DFT results

With GGA-PBEsol, we obtain for tetragonal cesium niobium oxide Cs3NbO8 (space group I-42m, tetragonal) (in the unit cell of Rb3NbO8) a bulk modulus B of 57 GPa.
Calculations on orthorhombic gadolinium cobalt lead silicide GdCoPbSi2 (space group Aem2, orthorhombic) (10 GPa) with HSE06 hybrid DFT yield a net magnetic moment μ of 1.4 μB per atom.
With GGA-PBEsol, we obtain for Mn3AlTe6 (space group Pm) a cell volume per atom of 26 Å³ per atom.
Calculations on triclinic C6H4ClN3 (space group P-1, triclinic) (1.5 GPa) with B3PW91 yield a calculated lowest direct bandgap of 4.101 eV.
With PET-OMat-S+D3(BJ) (machine-learned potential), we obtain for K2Li2HfS4 (space group C2/m) (+3.38% shear strain between [010] and [001]) a strain energy of 1.233 meV per atom and a tangential stress of 0.567 GPa.
With SevenNet-0 (machine-learned potential), we obtain for tetragonal Ag2FeCuP2O8 (space group P-4, tetragonal) (+1.5% uniaxial deformation along [001]) (remark: doubtful: it relaxed to a cell whose proportions differ from the given one's by over 8%) a cell volume per atom of 15 Å³ per atom.
With r2SCAN meta-GGA, we obtain for monoclinic Y3Co2Sn3 intermetallic (space group C2/m, monoclinic) a cell volume per atom of 22 Å³ per atom.
With GGA-PBEsol, we obtain for YbMn2Ge2 (space group I4/mmm) (-0.8% biaxial strain in the (001) plane) (remark: not the ground state) a cell volume per atom of 16 Å³ per atom. In the lab, unstrained YbMn2Ge2 (I4/mmm) shows a volume of 17.89 Å³/atom (diffraction).
Calculations on Mg2Pt9Au (space group P4/mmm) with r²SCAN+SOC yield a cell volume per atom of 15 Å³ per atom.
With rVV10, we obtain for monoclinic C4H4O2 (space group P2_1, monoclinic) (0.5 GPa) an effective mass of electrons of 1.78 mₑ.
Calculations on C6H10Se6 (space group C2) (at 6 GPa) with optB88-vdW yield a calculated bandgap of 0.6 eV.
With vdW-DF-cx, we obtain for orthorhombic Li5Ir6Al intermetallic (space group Immm, orthorhombic) a DOS within ~0.4 eV of E_F of 0.862 states/eV per atom.
With GGA-PBEsol, we obtain for rhombohedral GaB4N3P2 (space group R3m, rhombohedral) a cell volume per atom of 9 Å³ per atom.
Calculations on trigonal HfTiS2Se2 (space group P-3m1, trigonal) (-0.5% isotropic strain within the (0001) plane) with r²SCAN+D3(BJ) yield a lattice parameter along the a axis of 3.566 Å, a lattice constant c of 11.87 Å, a theoretical density of 5.694 g/cm^3, an average nearest-neighbor distance ⟨d_NN⟩ of 2.541 Å, a shortest Hf nearest-neighbour distance of 2.626 Å and a distance from hafnium to the furthest atom in its first coordination sphere of 2.626 Å.
Calculations on C13H11Br2N2Sb (space group Cm) with GW (G0W0@r²SCAN) yield a calculated lowest direct bandgap of 4.300 eV.
With GGA-PBEsol, we obtain for β-brass (CuZn) (+0.75% isotropic strain within the (111) plane) a DOS within ~0.2 eV of E_F of 0.245 states/eV per atom, an average v_F of 12.93 10⁵ m/s, a strain energy of 0.926 meV per atom and a half-trace of the in-plane stress tensor (compression negative) of 1.942 GPa.
With PET-MAD-S 1.6 (machine-learned potential), we obtain for orthorhombic zirconium molybdenum carbide ZrMo2C2 (space group Immm, orthorhombic) an enthalpy of formation of -0.4 eV per atom.
With mBEEF, we obtain for Cu4CoSn2S7 (space group C2) (remark: not the ground state) a net magnetic moment μ of 0.2 μB per atom.
With HSE06 hybrid DFT, we obtain for tetragonal Ni3Cu intermetallic (space group I4/mmm, tetragonal) a calculated bandgap of 0.0 eV.
With GGA-PBEsol, we obtain for ScNiGa (space group P-62m) (+1.5% uniaxial strain along [1-100]) a calculated bandgap of 0.0 eV.
With GGA-PBEsol, we obtain for orthorhombic Mg2Cd3InCu2 intermetallic (space group C222, orthorhombic) (remark: without LO-TO splitting) a highest optical phonon frequency at Γ of 263 cm⁻¹.
Calculations on trigonal RbLiGeF6 (space group P312, trigonal) with GGA-PBEsol yield an ε(0) of 5.
With HSE06 hybrid DFT, we obtain for tetragonal Cs2TeCl4Br2 (space group I4/mmm, tetragonal) a cell volume per atom of 36 Å³ per atom.
With r2SCAN meta-GGA, we obtain for AlB6As7 (space group R3) a cell volume per atom of 15 Å³ per atom.